2H-ScCuO2 (P63/mmc), +2% uniaxial strain along [0001] by PET-OMat-S+D3(BJ) (machine-learned potential) => mean atomic volume 12.8 Å^3/atom [measured: unstrained ScCuO2 (P63/mmc): volume = 12.79 Å³/atom (300 K, diffraction)]
MnRh2Al3 (P4/mmm, tetragonal), +1.5% (001) biaxial strain by DFT-r2SCAN => mean atomic volume 13.5 Å^3/atom